Compound, Symmetry, System, Functional, Result, lab value
Mn2AlSi, "P4/mmm, tetragonal", -, r²SCAN, density of states within about 0.2 eV of the Fermi energy 0.711 states/eV per atom; average Fermi velocity 2.994 10⁵ m/s; spin polarisation near the Fermi level -81.88 %; elastic tensor component C44 67.70 GPa, -
Ag2TeI4, "I4/m, tetragonal", (100)-plane biaxial strain: -1.6%, SOGGA11-X, calculated min. direct gap 4.016 eV, -
Ti6CoSe2, "P-62m, hexagonal", -, MACE-MPA-0 (machine-learned potential), B0 133 GPa, -
2H-tungsten(IV) selenide, -, (0001)-plane biaxial strain: +3%, evGW@r2SCAN, calculated energy gap 1.2 eV, unstrained WSe2 (P63/mmc): band gap 1.2 eV (indirect)
SrPtGa3, I4mm, -, GGA-PBEsol, "elastic tensor component C33 131.9 GPa; elastic tensor component C44 35.14 GPa; unscreened plasma energy averaged over polarisation directions 5.564 eV; ab-plane unscreened plasma frequency 5.899 eV; intraband plasma frequency ωp (E ∥ c) 4.823 eV; bulk resistivity × MFP, directional mean 12.24 10⁻¹⁶ Ω m²", -
ordered RbBr0.75I0.25, "Cmmm, orthorhombic", -, r2SCAN+D3(BJ)-ATM, average high-frequency dielectric constant 2.473; directionally averaged long-wavelength refractive index 1.573, -
AgSn2Br5, "C2/c, monoclinic", -, GGA-PBEsol, enthalpy of formation -0.8 eV/atom, -
Mg2ZnS2Se, Cmc21, -, r²SCAN, unit-cell parameter a 11.99 angstrom; unit-cell parameter b 6.970 angstrom; c-axis lattice parameter 6.533 angstrom; density 3.128 g cm⁻³; mean nearest-neighbour distance 2.400 angstrom; average bond length from Se to its 4 closest atoms 2.512 angstrom, -
ordered BaSe0.25Te0.75, "Pmmm, orthorhombic", -, PET-MAD-S 1.6 (machine-learned potential), V/N 42 Å^3/atom, -
monoclinic hafnium dioxide, -, 2 GPa, PET-OMAD-S (machine-learned potential), B0 182 GPa, HfO2 (P21/c): bulk modulus 195 GPa (X-ray diffraction under pressure)
Fr2RhF5, "P4/mmm, tetragonal", (001)-plane biaxial strain: -1%, r²SCAN, V/N 23 Å^3/atom, -
Sc3HfSn2N2, "P3m1, trigonal", -, MACE-MPA-0 (machine-learned potential), V/N 17 Å^3/atom, -